Task: estimate the G₀W₀@r2SCAN result for CuBaTeF (P4/nmm) (geometry: r2SCAN).
Answer: calculated minimum direct energy gap 2.22 eV
As measured, it has a band gap of 2.3 eV (298 K, bulk sample).

Task: estimate the GW (G₀W₀@r2SCAN) result for Cu2ZrSe2S (C2/m).
Answer: calculated minimum direct energy gap 1.48 eV, calculated E_gap with SO coupling 1.23 eV and calculated direct gap E_g,dir with spin-orbit coupling included 1.48 eV

Task: estimate the G₀W₀@r2SCAN, plus r2SCAN's shift by spin-orbit coupling result for chalcopyrite AlCuSe2 (geometry: r2SCAN).
Answer: calculated minimum direct energy gap 2.42 eV
As measured, it has a band gap of 2.67 eV (chalcopyrite, 298 K).

Q: What does G₀W₀@HSE06 give for Cu3Ba2NaS5 (C2/m) (geometry: r2SCAN)?
A: The calculated minimum direct energy gap is 2.82 eV.

Q: What does G₀W₀@PBE give for ZrCuRbS3 (Cmcm) (geometry: r2SCAN)?
A: The calculated minimum direct energy gap is 1.76 eV.
In the lab, it shows a band gap of 1.44 eV (diffuse reflectance).

Task: estimate the GW (G₀W₀@r2SCAN) result for CuBiO2 (P21/m).
Answer: calculated minimum direct energy gap 2.07 eV, calculated E_gap with SO coupling 1.70 eV and calculated direct gap E_g,dir with spin-orbit coupling included 1.98 eV

Task: estimate the evGW0 result for bowieite (Rh2S3) (geometry: r2SCAN).
Answer: calculated minimum direct energy gap 0.84 eV
Measurements on Rh2S3 (Pbcn) find a band gap of 0.8 eV (300 K, thermal activation).

Q: What does GW (G₀W₀@r2SCAN) give for wurtzite-stannite ZnCu2GeS4 (Pmn21)?
A: The calculated minimum direct energy gap is 1.78 eV, the calculated E_gap with SO coupling is 1.78 eV and the calculated direct gap E_g,dir with spin-orbit coupling included is 1.78 eV.
When it is measured, the smallest direct gap is 2.38 eV (300 K, electrolyte electroreflectance) and the band gap is 2.0 eV (orthorhombic).